Calculations on PdIn2 [Immm] with PET-OMat-S (machine-learned potential) yield a ΔHf of -0.27 eV/atom.

With HSE03, we obtain for bismuth telluride (Bi2Te3) [Pnma] a computed lowest direct bandgap of 0.972 eV. Experiment gives Bi2Te3 (R-3m) a smallest direct gap of 0.18 eV.

Calculations on CoMgTi4O8 [F-43m] with AM05 yield a density of states within about 0.4 eV of the Fermi energy of 0.654 states/eV per atom, a near-EF spin polarization of -32.47 % and a largest on-site spin moment of 1.891 μ_B.

Calculations on PdNi7 [P2/m] with LDA yield a magnetic moment per atom of 0.58 Bohr magnetons per atom.

With r2SCAN, we obtain for MoFe [P4/mmm] a magnetic moment per atom of 1.03 Bohr magnetons per atom.

With PBE, we obtain for 4H-germanium a volume per atom of 24.6 Å³ per atom. As measured, Ge (Fd-3m) has a volume of 22.63 Å³/atom (diffraction).

With PET-OMat-S (machine-learned potential), we obtain for Pb6S5Se [C2/m] (+3% biaxial strain in the (001) plane) a volume per atom of 28.4 Å³ per atom.

With PBEsol, we obtain for perovskite potassium magnesium fluoride (biaxial ε∥ = +1%, (001) plane) a strain energy of 1.006 meV per atom and a ⟨σ∥⟩ (tension positive) of 1.487 GPa.

With SevenNet-l3i5 (machine-learned potential), we obtain for ScCu2AlO4 [P-3m1] (remark: without LO-TO splitting) a highest-frequency Γ mode without LO–TO splitting of 747 1/cm.

Calculations on GaB5N4Sb2 [Amm2] with r²SCAN+D3(BJ) yield a density of states within about 0.4 eV of the Fermi energy of 0.285 states/eV per atom.

With LDA, we obtain for Cu3PS4 [Pm] (+1.6% biaxial strain in the (001) plane, other dimensions held) a computed bandgap energy of 0.00 eV.

Calculations on Al2Ga2SbBi3 [Pm] with optB88-vdW yield a computed bandgap energy of 0.00 eV.

With LDA, we obtain for LaB2 [I4/mmm] a volume per atom of 17.8 Å³ per atom.

With CHGNet 0.3.0 (machine-learned potential), we obtain for TaV2MoO6 [R3] (remark: doubtful: it relaxed to a cell whose proportions differ from the given one's by over 8%; without LO-TO splitting) a highest-frequency Γ mode without LO–TO splitting of 523 1/cm.

Calculations on Ga3InN4 [Cm] with PBE yield a lowest zone-centre optic mode frequency (negative when imaginary) of 105.0 1/cm.

With PBEsol, we obtain for MgCdZn2S4 [P3m1] a CBM effective mass of 0.18 m_0.